rhombohedral Y$_3$Pd$_4$ (R$\bar{3}$); r²SCAN; formation energy: -0.94 eV/atom [lab value: formation enthalpy = -649.6 kJ/mol (powder, direct synthesis calorimetry at 1473 K)]
chalcopyrite BeSnAs$_2$; rev-vdW-DF2; formation energy: -0.19 eV/atom
orthorhombic YSn$_2$ (Cmcm); r²SCAN; formation energy: -0.64 eV/atom [lab value: formation enthalpy = -0.6721 eV/atom (direct isoperibol calorimetry)]
trigonal HoAuSeS (P3m1); r2SCAN+rVV10; formation energy: -1.30 eV/atom
monoclinic SrPt$_4$As$_6$ (C2/c); r²SCAN; formation energy: -0.77 eV/atom
rhombohedral Ba$_4$O$_3$ (R$\bar{3}$m); r2SCAN+rVV10; formation energy: -2.38 eV/atom
monoclinic Ca$_2$Si$_5$N$_8$ (Cc); r2SCAN+rVV10; formation energy: -1.47 eV/atom
Bi8PdSi7O28 (P1); r²SCAN; formation energy: -2.02 eV/atom
tetragonal CaSnSe$_2$ (I4$_1$/amd); r²SCAN; formation energy: -1.35 eV/atom
monoclinic Ca$_4$AuZr$_3$V$_8$O$_{32}$ (Cm); r²SCAN; formation energy: -2.77 eV/atom
monoclinic Y$_7$ScNb$_8$O$_{32}$ (C2); r2SCANh; formation energy: -3.46 eV/atom
tetragonal MgIn$_2$GeN$_4$ (I$\bar{4}$2m); r²SCAN; formation energy: -0.38 eV/atom
monoclinic Ti$_5$VC$_4$ (C2/m); r²SCAN; formation energy: -0.77 eV/atom
tetragonal Zn$_4$SeS$_3$ (I$\bar{4}$2m); r2SCAN+rVV10; formation energy: -0.93 eV/atom
tetragonal Co$_8$Al (I4/mmm); r²SCAN; formation energy: -0.07 eV/atom
Heusler ScCu$_2$Al; r²SCAN; formation energy: -0.43 eV/atom